Simulation summary

[DFT (PBEsol)] La₄Si₂O [I4/mmm]: volume = 26 Å3/atom
[BEEF-vdW] intermetallic Ni₂CoAl₅ [Imm2]: volume = 13 Å3/atom
[DFT (PBEsol)] SFWO [Fm-3m], ISPIN = 1 (remark: doubtful): volume = 11 Å3/atom; vs observed: Sr2FeWO6 (P21/c): volume 12.57 Å³/atom (diffraction)
[DFT (PBEsol)] intermetallic Ir₇Sn [Fm-3m]: volume = 15 Å3/atom
[SevenNet-l3i5 (machine-learned potential)] Ti2FeAuCo2Al2 [P-4m2], -1.5% biaxial strain in the (001) plane (remark: doubtful: it relaxed to a cell whose proportions differ from the given one's by over 8%): volume = 13 Å3/atom
[DFT-LDA] BaRuSbO6 [P312]: volume = 15 Å3/atom
[DFT (PBEsol)] ordered Cs₀.₅K₂.₅P [P3m1]: volume = 36 Å3/atom
[SG4] intermetallic Ti₁₅Ru [Pm-3m]: volume = 16 Å3/atom
[BEEF-vdW] niobium molybdenum chromium nitride NbMo₂CrN₄ [P3m1], P3m1 chemical order, 4% hetero-pairs: volume = 10 Å3/atom
[PET-OMat-S (machine-learned potential)] V5B6 [Cmmm]: volume = 9 Å3/atom
[DFT (PBEsol)] Pt₂Ge₃Se₅ [R-3m]: volume = 19 Å3/atom
[DFT-LDA] krypton [P6₃/mmc], P = 1 GPa: volume = 34 Å3/atom